Calculated properties

## Ba7Sb4O (space group C2/m)
HSE06 results
calculated minimum direct energy gap: 1.757 eV

## Ga2Al3N5 (space group I4/mmm), (110) surface, 8.2 Å film
HSE06 results
calculated minimum direct energy gap: 3.259 eV
observed: Al0.6Ga0.4N (alloy, wurtzite, P63mc): band gap 4.72 eV (film, 295 K, optical transmission)

## CaLaCuTe3 (space group P2_1/m), (001) surface plane, film 9.6 angstroms in thickness
HSEsol results
calculated minimum direct energy gap: 1.495 eV

## Ti6Ga2O (space group Fm-3m)
HISS results
calculated minimum direct energy gap: 0.566 eV
harmonic average of the effective mass of holes over crystal directions: 1.028 mₑ

## InGa4As4Sb (space group Imm2)
HSE12 results
calculated minimum direct energy gap: 0.930 eV

## Tl3SeF (space group P21/m)
HSE06 results
calculated minimum direct energy gap: 1.491 eV

## Ba2ThS6 (space group P4_2/nmc)
HSE06 results
calculated minimum direct energy gap: 2.397 eV
observed: band gap 2.46 eV (optical measurement)

## UB2O6 (space group C2), sheet, 3 layers
mBEEF results
calculated minimum direct energy gap: 2.577 eV

## Rb2Na3Br5 (space group C2/m), (010) surface plane, film 4.5 angstroms in thickness
LDA results
calculated minimum direct energy gap: 4.370 eV

## CaTlSbCl6 (space group P312), (11-20) surface, 10.5 Å film
r2SCAN results
calculated minimum direct energy gap: 3.320 eV

## Cd2SnGeP4 (space group I-4), (100) surface plane, film 14.5 angstroms in thickness
HSE06 results
calculated minimum direct energy gap: 1.605 eV

## Ga3Al2P4Sb (space group R3m), (11-20) surface plane, film 5.9 angstroms in thickness
r2SCAN results
calculated minimum direct energy gap: 0.437 eV

## Mg2SeI2 (space group R-3m), free-standing 2D crystal, number of layers: 2
optB88-vdW results
calculated minimum direct energy gap: 3.302 eV

## YScInN3 (space group P4/nmm), (100) surface plane, film 9.9 angstroms in thickness
HSE06 results
calculated minimum direct energy gap: 1.519 eV

## AgInTe2 (space group Pna2_1), (010) surface plane, film 13.6 angstroms in thickness
HSE06 results
calculated minimum direct energy gap: 1.638 eV
observed: bulk AgInTe2 (I-42d): smallest direct gap 1.12 eV (300 K, absorption)

## TaWReS6 (space group Cm), free-standing 2D crystal, number of layers: 3
r2SCAN results
calculated minimum direct energy gap: 1.271 eV

## GaB2P2Sb (space group P3m1), (11-20) surface plane, film 7.2 angstroms in thickness
HSEsol results
calculated minimum direct energy gap: 1.236 eV

## LaSbO4 (space group C2/c), (001) surface, 4.1 Å film
r2SCAN results
calculated minimum direct energy gap: 2.778 eV

## ScPbIO6 (space group P312), (11-20) surface plane, film 5.4 angstroms in thickness
LDA results
calculated minimum direct energy gap: 2.307 eV

## FeSeS (space group P2_13), (001) surface plane, film 11.0 angstroms in thickness
HSE06 results
calculated minimum direct energy gap: 2.690 eV

## Cs2GeF2Cl4 (space group I4/mmm), (100) surface, 3.5 Å film
HSE06 results
calculated minimum direct energy gap: 5.082 eV

## SrCuInSe3 (space group P2_1/m), (010) surface plane, film 10.1 angstroms in thickness
r2SCAN results
calculated minimum direct energy gap: 1.269 eV

## Cs2PtH4 (space group P4_2/mnm)
r2SCAN results
calculated minimum direct energy gap: 3.618 eV

## Cs2AgNbS4 (space group Fddd)
HISS+SOC results
calculated minimum direct energy gap: 3.683 eV